How well do first-principles methods describe KNbO3 (Pm-3m)?

Lattice constant a. Calculations give 4.04 Å with BEEF-vdW, 4.05 Å with revPBE, 3.98 Å with HSE06, 3.992 Å with AM05, 4.061 Å with BLYP, 4.026 Å with PBE, 3.986 Å with PBEsol, 3.981 Å with PBE0, 4.011 Å with revTPSS, 4.015 Å with optB88-vdW, 3.954 Å with LDA, 3.954 Å with HSE06+D3, 4.037 Å with rVV10 and 3.997 Å with r²SCAN. Measurements give 4.007 Å (cubic perovskite).

Density. Calculations give 4.741 g/cm³ with HSE06, 4.73 g/cm³ with r²SCANh, 4.719 g/cm³ with PBEsol, 4.582 g/cm³ with PBE, 4.62 g/cm³ with B3LYP and 4.68 g/cm³ with r²SCAN. In the lab it is 4.634 g/cm³ (cubic perovskite, calculated from crystal structure).

Highest zone-center phonon (calculated without LO-TO splitting). Calculations give 469.9 cm⁻¹ with SevenNet-0+D3(BJ) (machine-learned potential), 466.5 cm⁻¹ with PBE, 487 cm⁻¹ with PBEsol, 472.2 cm⁻¹ with PET-OMAD-S (machine-learned potential), 454.3 cm⁻¹ with PET-MAD-S 1.6+D3(BJ) (machine-learned potential), 478.6 cm⁻¹ with LAK, 445.4 cm⁻¹ with PET-MAD-S 1.6 (machine-learned potential), 462 cm⁻¹ with PET-OMat-S (machine-learned potential), 482 cm⁻¹ with B3LYP, 522 cm⁻¹ with LDA, 444.4 cm⁻¹ with MACE-MPA-0 (machine-learned potential) and 453.8 cm⁻¹ with revPBE. Experiment gives 826 cm⁻¹ (cubic, 710 K, LO3 mode, IR reflectance) and 815 cm⁻¹ (cubic, 1180 K, LO3 mode, IR reflectance).

C11. Calculations give 463 GPa with HSEsol, 435.8 GPa with r²SCAN+rVV10, 466 GPa with HSE06+D3, 383 GPa with rVV10, 436 GPa with HSE06, 405 GPa with B3LYP, 418 GPa with PBEsol, 336.6 GPa with MACE-MPA-0 (machine-learned potential), 407 GPa with optB86b-vdW, 454 GPa with LDA, 357 GPa with revPBE, 438 GPa with PBE0, 424 GPa with r²SCAN and 380 GPa with PBE. Experiment gives 255 GPa (cubic perovskite).

C12. Calculations give 82.1 GPa with SCAN, 72.12 GPa with PBE, 79.91 GPa with LDA, 80.8 GPa with r²SCAN, 85.7 GPa with PBE0, 85.4 GPa with HSE06, 73.3 GPa with PBE+D3, 81.7 GPa with LAK, 73.9 GPa with rVV10, 78.1 GPa with MS2, 76.63 GPa with PBEsol, 81 GPa with r²SCAN+D3, 71.84 GPa with vdW-DF-cx and 80.8 GPa with r²SCAN+D4. Experiment gives 80 GPa (cubic perovskite).

Electronic dielectric constant. Calculations give 6.493 with PBEsol, 5.24 with HSE06, on the structure from B3LYP, 5.11 with r²SCAN shifted to the HSE06 gap, 6.498 with PBE and 5.3 with B3LYP. Experiment gives 4.69.